compound	space group	case	method	remark	result	measured
hexagonal diamond (carbon)	-	phosphorus on a lattice site, 1-in-48 replacement	PBEsol	-	a-axis lattice constant 2.519 Å; cell parameter along the c axis 4.201 Å; average bond length at the dopant site (4 nearest neighbors) 1.712 Å; relative change in mean atomic volume 2.604 %	-
CuPt-ordered InAlP2	R3m	(11-20) surface, 6.0 Å film	HSE06@PBE	-	electron affinity 4.66 eV	-
titanium dioxide	P6_222, No. 180	-	LAK	-	calculated band gap 4.09 eV	TiO2 (anatase, I41/amd): band gap = 3.23 eV
NaLiTaNbO6	R3, No. 146	-	PBE	-	static dielectric constant κ 45.9	-
ZnSnP2	P-4m2	neutral P-on-Zn antisite, 32-atom cell, from the pure elements	PBE	-	E_form 3.03 eV	-
wurtzite zinc sulfide	P6_3mc, No. 186	(10-10) slab, slab thickness = 13.1 Å	optB86b-vdW	-	electron affinity 3.88 eV	ZnS (cubic, F-43m): electron affinity = 3.9 eV (298 K)
Hf2ZrS2Se4	P3m1, No. 156	substitutional chlorine impurity at the sulfur site (next to 3 Hf), x_Cl = 12.5%	r2SCAN+D3(BJ)	-	a-axis lattice constant 3.710 Å; cell parameter along the c axis 18.28 Å; average bond length at the dopant site (3 nearest neighbors) 2.675 Å; relative change in mean atomic volume -0.190 %	-
Cd3F2Br2Cl2	Fmmm, No. 69	-	PBE	-	volume per atom 29.7 Å3/atom	-
CdZn5	P-6m2, No. 187	neutral cadmium vacancy, 24-atom cell, Cd-rich growth conditions	PET-OMAD-S (machine-learned potential)	-	E_form 0.00 eV	-
RuAl2	I4/mmm, No. 139	substitutional copper impurity at the ruthenium site, 1-in-9 replacement	PBEsol	doubtful: it includes the strain energy of another functional's geometry	substitution energy 1.80 eV	-
CoNiSi4	P4/mmm	In substituting for Si, under -1% of biaxial strain in the (001) plane, 1 in 16	optB88-vdW	-	average DOS within approximately ±0.4 eV of the Fermi level 0.219 states/eV per atom	-
L12 TaCo3	Pm-3m	neutral Co-on-Ta antisite, 32-atom cell	WC	doubtful	average DOS within approximately ±0.4 eV of the Fermi level 1.178 states/eV per atom; spin polarization around the Fermi energy -6.19 %	-
low quartz (silica)	-	(0001) slab, slab thickness = 9.1 Å	HSE06+D3(BJ)	-	calculated minimum vertical band gap 5.431 eV	bulk SiO2 (P42/mnm): optical gap = 8.75 eV (single crystal, 290 K, optical absorption threshold)
zinc telluride	F-43m, No. 216	neutral interstitial oxygen, 32-atom supercell, elemental reference states	PBE+D3	doubtful: it includes the strain energy of another functional's geometry	E_form -0.21 eV	-
α-zinc chloride	-	(110) slab, slab thickness = 5.8 Å	PET-OMat-S (machine-learned potential)	-	surface energy per unit area 0.15 J m⁻²	-
Ag9InSnSb	P4mm, No. 99	neutral silver vacancy (next to 8 Ag, 2 In and 2 Sn), 24-atom simulation cell	LDA	-	average DOS within approximately ±0.4 eV of the Fermi level 0.336 states/eV per atom	-